First-principles data

At the HSE level, rhombohedral Cr3Mo3Ge2 (space group R32, rhombohedral) (1 + 1 superlattice) shows an average volume per atom of 13 Å^3/atom. At the PET-OMat-S (machine-learned potential) level, tetragonal LaYMgAl (space group P4mm, tetragonal) shows an average volume per atom of 27 Å^3/atom. According to LDA, monoclinic Ag2SnAsP (space group P2/c, monoclinic) (2 + 2 superlattice) (remark: doubtful: the k-mesh, or the interpolation on it, may be too coarse) has an average DOS within approximately ±0.4 eV of the Fermi level of 0.399 states/eV per atom. According to GGA-PBEsol, hexagonal BaCuAs (space group P63/mmc, hexagonal) has an average volume per atom of 24 Å^3/atom. According to SevenNet-0 (machine-learned potential), orthorhombic Co4Pt2Al3Ga3 (space group Pmmm, orthorhombic) (1 + 1 superlattice) (remark: doubtful: it relaxed to a cell whose proportions differ from the given one's by over 8%) has a formation enthalpy of -0.6 eV atom⁻¹. At the GGA-PBEsol level, orthorhombic Cu6TiIn (space group Pmm2, orthorhombic) (1 + 1 superlattice) shows a formation enthalpy of 0.0 eV atom⁻¹. At the HSE level, trigonal Ti6CN2 (space group P-31m, trigonal) shows a calculated VBM–CBM gap of 0.0 eV. At the PET-OMat-S+D3(BJ) (machine-learned potential) level, tetragonal BeAlGaTe4 (space group I-4, tetragonal) (1 + 1 superlattice) shows a formation enthalpy of -0.3 eV atom⁻¹. At the r²SCAN+SOC level, HfPd3 (space group Pm-3m) (remark: doubtful: it includes the strain energy of another functional's geometry) shows a formation enthalpy of -0.9 eV atom⁻¹. In the lab, HfPd3 (P63/mmc) shows a formation enthalpy of -354 kJ/mol. At the SCAN0 level, ZrTiCl4Br4 (space group P-1) (2 + 2 superlattice) shows a calculated VBM–CBM gap of 4.2 eV. At the SevenNet-l3i5 (machine-learned potential) level, Fe3C (space group P6322) shows an average volume per atom of 10 Å^3/atom. Experimentally, Fe3C (Pnma) has a volume of 9.69 Å³/atom (280 K, diffraction). According to PET-OMat-S (machine-learned potential), trigonal Ba2CuAgSb2 (space group P-3m1, trigonal) (2 + 2 superlattice) has an average volume per atom of 31 Å^3/atom. According to r²SCAN, orthorhombic BaLaLuO2 (space group Pmmn, orthorhombic) (2 + 2 superlattice) has a mean Lu–neighbor distance (4 nearest neighbors) of 2.216 Å. According to r²SCAN+SOC, Mo4C3 (space group R-3m) has an average DOS within approximately ±0.4 eV of the Fermi level of 0.539 states/eV per atom. According to r²SCAN+SOC, monoclinic Ba3PtPd4Au4 (space group C2/m, monoclinic) (1 + 1 superlattice) has an average DOS within approximately ±0.4 eV of the Fermi level of 0.312 states/eV per atom. According to SevenNet-l3i5 (machine-learned potential), monoclinic BaSrIn2Sn2H2 (space group Pm, monoclinic) (1 + 1 superlattice) has a formation enthalpy of -0.4 eV atom⁻¹. At the rev-vdW-DF2 level, a 2D form of PbZnSe2 (two layers, turned 180°, Se over a hollow) (remark: doubtful) shows an electron work function of 2.9 eV. According to PET-OMAD-S (machine-learned potential), SrO (space group P63/mmc) has an average volume per atom of 17 Å^3/atom. Experiment gives SrO (Fm-3m) a volume of 14.99 Å³/atom (diffraction). According to HSE, tetragonal MnNiS2 (space group P-4m2, tetragonal) (remark: doubtful: it includes the strain energy of another functional's geometry) has a formation enthalpy of 0.0 eV atom⁻¹. At the r²SCAN level, orthorhombic CuAgSc2S4 (space group P2221, orthorhombic) (2 + 2 superlattice) shows an average volume per atom of 22 Å^3/atom. At the LDA level, Sc4Ir2CoNi (space group R-3m) (1 + 1 superlattice) (remark: doubtful: it includes the strain energy of another functional's geometry) shows a formation enthalpy of -0.8 eV atom⁻¹. At the LDA level, WMoRh2 (space group P4/mmm) shows a calculated VBM–CBM gap of 0.0 eV. According to LDA, cubic Hf2FeIr (space group Fm-3m, cubic) has a formation enthalpy of -0.6 eV atom⁻¹. At the SevenNet-l3i5 (machine-learned potential) level, Sr2AlInSn3 (space group C2/m) (2 + 2 superlattice) shows a bulk elastic modulus of 33 GPa.